Within r²SCAN, triplatinum tetroxide (Pt3O4) (Pm-3n) is found to have an average DOS within approximately ±0.4 eV of the Fermi level of 0.619 states/eV per atom.

Within r²SCAN, a neutral Ti vacancy (8-fold site) in Ti3TaRu2 (P4/mmm) (24-atom cell) is found to have an average DOS within approximately ±0.4 eV of the Fermi level of 0.742 states/eV per atom.

Within HSE, C substituting for O in Sc6Al2O (Fm-3m) (1 in 4) is found to have an average DOS within approximately ±0.4 eV of the Fermi level of 0.771 states/eV per atom.

Within HSEsol, Ba-site Y (Y_Ba) in BaTeSe2 (P4mm) (1 in every 8 substituted) (remark: doubtful: the average over energy may be far from the value at the Fermi level itself, and can even change the other way) is found to have an average DOS within approximately ±0.4 eV of the Fermi level of 0.168 states/eV per atom.

gupeiite (triiron silicide) was studied in SOGGA11, where its average DOS within approximately ±0.4 eV of the Fermi level equals 1.041 states/eV per atom, its spin polarization P close to the Fermi level equals 19.52 % and its maximum atom-resolved spin moment equals 2.457 μ_B. Experiment gives it an ordered moment of 2.4 μB (for Fe).

TaW3S6Se2 (Pmm2) was studied in GFN1-xTB (tight binding), where its average DOS within approximately ±0.4 eV of the Fermi level equals 0.318 states/eV per atom.

Within r2SCAN+SOC, Hf substituting for Sc in ScCu2Al3 (P6/mmm) (16.7% Hf) is found to have an average DOS within approximately ±0.4 eV of the Fermi level of 0.300 states/eV per atom.

Si-site Pb (Pb_Si) (4-fold site) in CaNiSi2 (calcium nickel silicide) (C2/c) (1 in every 16 substituted) was studied in vdW-DF2, where its average DOS within approximately ±0.4 eV of the Fermi level equals 0.429 states/eV per atom.

CV2 (P-3m1) was studied in r²SCAN (remark: doubtful: the average over energy may be far from the value at the Fermi level itself, and can even change the other way), where its average DOS within approximately ±0.4 eV of the Fermi level equals 0.526 states/eV per atom.

Within BLYP, In6Bi2SbSe3 (C2/m) is found to have an average DOS within approximately ±0.4 eV of the Fermi level of 0.353 states/eV per atom.

A neutral B interstitial in Ti6NO (P-31c) (64-atom cell) was studied in LDA, where its average DOS within approximately ±0.4 eV of the Fermi level equals 0.751 states/eV per atom.

Within WC, Ga7AlN5As3 (P1) is found to have an average DOS within approximately ±0.4 eV of the Fermi level of 0.092 states/eV per atom.

Ga-site Al (Al_Ga) in Zr-In-Ga compound Zr2InGa2 (P4/mbm) (1 in every 12 substituted) was studied in r2SCAN+SOC, where its average DOS within approximately ±0.4 eV of the Fermi level equals 0.446 states/eV per atom.

A neutral Zn interstitial (Zn_i) in Ba4Zn4N (barium zinc nitride) (I4/mmm) (supercell size: 36 atoms) was studied in r²SCAN, where its average DOS within approximately ±0.4 eV of the Fermi level equals 0.644 states/eV per atom.

Within r²SCAN, Au substituting for Ag (4-fold site) in LaAg2Al2 (Cmme) (1 in 12) is found to have an average DOS within approximately ±0.4 eV of the Fermi level of 0.541 states/eV per atom.

VWGeSi3 (Amm2) was studied in rev-vdW-DF2, where its average DOS within approximately ±0.4 eV of the Fermi level equals 0.330 states/eV per atom.

Sn substituting for Ge in Ti2Ge (I4/mmm) (1 in 10) was studied in r²SCAN, where its average DOS within approximately ±0.4 eV of the Fermi level equals 0.938 states/eV per atom.

Within revTPSS, a neutral H interstitial defect (H_i) in YbPd2Si2 (ytterbium palladium silicide) (I4/mmm) (supercell size: 25 atoms) is found to have an average DOS within approximately ±0.4 eV of the Fermi level of 0.484 states/eV per atom.

Within r²SCAN, HfRhP (hafnium rhodium phosphide) (P31m) is found to have an average DOS within approximately ±0.4 eV of the Fermi level of 0.430 states/eV per atom.

Within mBEEF, the Ta-Co compound TaCo2 (Fd-3m) is found to have an average DOS within approximately ±0.4 eV of the Fermi level of 0.937 states/eV per atom, a spin polarization P close to the Fermi level of 14.86 % and a maximum atom-resolved spin moment of 1.312 μ_B.

Within MS-B86bl, a neutral Ga monovacancy (V_Ga) in Ir-Zn-Ga compound Ir2ZnGa (Fm-3m) (supercell size: 32 atoms) (remark: doubtful) is found to have an average DOS within approximately ±0.4 eV of the Fermi level of 0.492 states/eV per atom.

Within GGA-PBEsol, a neutral Au interstitial (Au_i) in Au-Cu-Sn-Bi compound AuCu5Sn5Bi (P1) (supercell size: 24 atoms) is found to have an average DOS within approximately ±0.4 eV of the Fermi level of 0.344 states/eV per atom.

Sc-site Zr (Zr_Sc) in Sc-Au-Ag-Ga compound ScAu2AgGa2 (P-3m1) (1 in every 6 substituted) was studied in HSE, where its average DOS within approximately ±0.4 eV of the Fermi level equals 0.377 states/eV per atom.

A neutral As monovacancy (V_As) (site 1 of 2) in In5N2PAs2 (Cm) (supercell size: 30 atoms) was studied in LDA, where its average DOS within approximately ±0.4 eV of the Fermi level equals 0.179 states/eV per atom.

PtPdAuGa (P4mm) was studied in HSE, where its average DOS within approximately ±0.4 eV of the Fermi level equals 0.209 states/eV per atom.

Within r2SCAN+SOC, Au-site In (In_Au) in Au-Ag compound AuAg3 (I4/mmm) (1 in every 8 substituted) is found to have an average DOS within approximately ±0.4 eV of the Fermi level of 0.262 states/eV per atom.

Within HSEsol, a neutral La interstitial (La_i) in La-Y-Ga-Al compound LaYGa2Al2 (P-3m1) (supercell size: 24 atoms) is found to have an average DOS within approximately ±0.4 eV of the Fermi level of 0.327 states/eV per atom.

Within r²SCAN, Ag substituting for Ge in PdNiGe (P4/nmm) (1 in 8) is found to have an average DOS within approximately ±0.4 eV of the Fermi level of 0.333 states/eV per atom.

Within r²SCAN, a neutral La monovacancy (V_La) (14-fold site) in La3GeN (C2/m) (supercell size: 30 atoms) is found to have an average DOS within approximately ±0.4 eV of the Fermi level of 0.667 states/eV per atom.

Within GGA-PBEsol, a neutral Ba vacancy (14-fold site) in Ba3Au (Cmcm) (24-atom cell) is found to have an average DOS within approximately ±0.4 eV of the Fermi level of 1.204 states/eV per atom.

Within vdW-DF2, S-site Te (Te_S) (next to 3 Sn) in a sheet of TaSn2S4Se2 (1 in every 12 substituted) is found to have an average DOS within approximately ±0.4 eV of the Fermi level of 0.283 states/eV per atom.

Within GGA-PBEsol, InGa2NAs2 (P1) is found to have an average DOS within approximately ±0.4 eV of the Fermi level of 0.092 states/eV per atom.